{"compound": "rhombohedral In₂Ga₂AlP₅", "space_group": "R3m, #160", "method": "HLE17", "effective mass of electrons [m_e]": 0.12}
{"compound": "BaMgPdCd", "space_group": "R3m", "method": "r2SCAN+SOC", "V/N [Å^3/atom]": 28.5}
{"compound": "orthorhombic SiC", "space_group": "Cmmm, #65", "method": "PBEsol+D3(BJ)", "remark": "doubtful: the k-mesh, or the interpolation on it, may be too coarse; without LO-TO splitting", "highest Γ-point phonon frequency [cm^-1]": 1451, "experiment": "SiC (3C (zinc blende), F-43m): highest zone-centre phonon = 797.5 cm⁻¹ (292 K, FTIR reflectance)"}
{"compound": "rhombohedral Ba₄CaTe₅", "space_group": "R3̄m, #166", "method": "r2SCAN meta-GGA", "remark": "without LO-TO splitting", "highest Γ-point phonon frequency [cm^-1]": 185}